Q: What does GGA-PBEsol give for NiCu<sub>5</sub> (P4/mmm)?
A: The volume is 11.1 A^3/atom.

Task: estimate the GGA-PBEsol result for ordered ZnS<sub>0.25</sub>Se<sub>0.5</sub>Te<sub>0.25</sub> (P3m1).
Answer: volume 22.9 A^3/atom

Task: estimate the SevenNet-l3i5 (machine-learned potential) result for Ta2NbC3 (C2/m).
Answer: volume 11.3 A^3/atom

Q: What does MACE-MPA-0 (machine-learned potential) give for ordered Sc<sub>0.75</sub>In<sub>0.25</sub>N (Pm-3m)?
A: The volume is 11.8 A^3/atom.

Q: What does GGA-PBE give for Al3Ag (Pm-3m)?
A: The volume is 16.9 A^3/atom.

Task: estimate the GGA-PBE result for Na2KSe3 (Amm2).
Answer: volume 29.8 A^3/atom

Task: estimate the r²SCAN result for Ta<sub>2</sub>MoRu<sub>3</sub>Si<sub>3</sub> (Amm2).
Answer: volume 14.4 A^3/atom

Task: estimate the r²SCAN result for Ti2SiGeO8 (Immm) (+1% biaxial strain in the (001) plane).
Answer: volume 9.6 A^3/atom

Q: What does PET-MAD-S 1.6+D3(BJ) (machine-learned potential) give for ordered MoS<sub>1.25</sub>Te<sub>0.75</sub> (Pm) (+1% uniaxial strain along [010])?
A: The volume is 20.8 A^3/atom.

Task: estimate the PET-OMat-S+D3(BJ) (machine-learned potential) result for Li<sub>2</sub>AsPS<sub>6</sub> (Cm) (+1% biaxial strain in the (100) plane).
Answer: volume 20.1 A^3/atom

Q: What does MACE-MPA-0+D3(BJ) (machine-learned potential) give for ordered Sn<sub>0.25</sub>Ge<sub>0.5</sub>Si<sub>0.25</sub>O<sub>2</sub> (Pmmm) (+1% uniaxial strain along [010])?
A: The volume is 9.9 A^3/atom.

Q: What does PET-OMat-S (machine-learned potential) give for Pb<sub>3</sub>Ti<sub>2</sub>SiO<sub>9</sub> (P4/mmm) (at 2.5 GPa)?
A: The volume is 11.7 A^3/atom.

Task: estimate the rVV10 result for InB<sub>3</sub>N<sub>4</sub> (Imm2) (at 3 GPa).
Answer: volume 10.8 A^3/atom

Task: estimate the SevenNet-l3i5 (machine-learned potential) result for CaHf<sub>2</sub>O<sub>5</sub> (Cmcm).
Answer: volume 14.7 A^3/atom

Task: estimate the rigid-ion Morse (force field) result for ordered Sn<sub>0.25</sub>Ge<sub>0.25</sub>Si<sub>0.5</sub>O<sub>2</sub> (Pm) (-2.25% biaxial strain in the (100) plane).
Answer: volume 9.2 A^3/atom

Task: estimate the r²SCAN+rVV10 result for Ce<sub>2</sub>AsN<sub>2</sub> (I4/mmm) (at 2 GPa).
Answer: volume 18.7 A^3/atom

Q: What does GGA-PBE give for hexagonal MnNiGe (P6<sub>3</sub>/mmc)?
A: The volume is 12.7 A^3/atom.

Q: What does PET-MAD-S 1.6 (machine-learned potential) give for W2TiGeSi5 (I4mm) (+2% biaxial strain in the (001) plane)?
A: The volume is 14.2 A^3/atom.

Q: What does GGA-PBEsol give for Cs<sub>2</sub>AgYCl<sub>6</sub> (Fm-3m) (+1% biaxial strain in the (001) plane)?
A: The volume is 29.8 A^3/atom.

Task: estimate the LDA result for NaGe<sub>5</sub> (P-42<sub>1</sub>m) (+1% uniaxial strain along [110]).
Answer: volume 20.2 A^3/atom

Q: What does GGA-PBEsol give for NaAlGa (P4/nmm)?
A: The volume is 21.4 A^3/atom.

Q: What does PET-OMat-S (machine-learned potential) give for Hf3TiNb2N6 (C2/m) (+3% uniaxial strain along [001])?
A: The volume is 11.3 A^3/atom.

Q: What does GGA-PBEsol give for ordered Cd<sub>0.5</sub>Zn<sub>0.5</sub>O (P3m1) (-1% biaxial strain in the (0001) plane)?
A: The volume is 13.8 A^3/atom.

Task: estimate the GGA-PBE result for NaCrS<sub>2</sub> (C2/m).
Answer: volume 17.9 A^3/atom
In the lab, NaCrS2 (R-3m) shows a volume of 17.77 Å³/atom (300 K, diffraction).

Task: estimate the GGA-PBE result for NiPt<sub>3</sub>Si<sub>4</sub> (I4mm).
Answer: volume 14.1 A^3/atom

Q: What does LDA give for ScHO<sub>2</sub> (Cmc2<sub>1</sub>) (at 4 GPa)?
A: The volume is 9.4 A^3/atom.

Q: What does GGA-PBEsol give for Au<sub>2</sub>O<sub>3</sub>I (R-3m)?
A: The volume is 16.9 A^3/atom.

Q: What does GFN1-xTB (tight binding) give for ordered Ga<sub>0.5</sub>Al<sub>0.5</sub>As (P3m1) (+3.6% biaxial strain in the (0001) plane)?
A: The volume is 24.1 A^3/atom.

Q: What does GGA-PBEsol give for Ti<sub>2</sub>N<sub>2</sub>O (Cmc2<sub>1</sub>) (+0.5% uniaxial strain along [100])?
A: The volume is 16.2 A^3/atom.

Q: What does GGA-PBEsol give for ordered Hg<sub>0.5</sub>Zn<sub>0.5</sub>S<sub>0.5</sub>Se<sub>0.5</sub> (P3m1) (-1.2% biaxial strain in the (10-10) plane)?
A: The volume is 23.7 A^3/atom.

Task: estimate the SevenNet-l3i5 (machine-learned potential) result for EuNi2Ge2 (I4/mmm) (-1.5% uniaxial strain along [110]).
Answer: volume 17.2 A^3/atom

Task: estimate the MACE-MPA-0 (machine-learned potential) result for Ca2PbSnO6 (C2/m).
Answer: volume 13.8 A^3/atom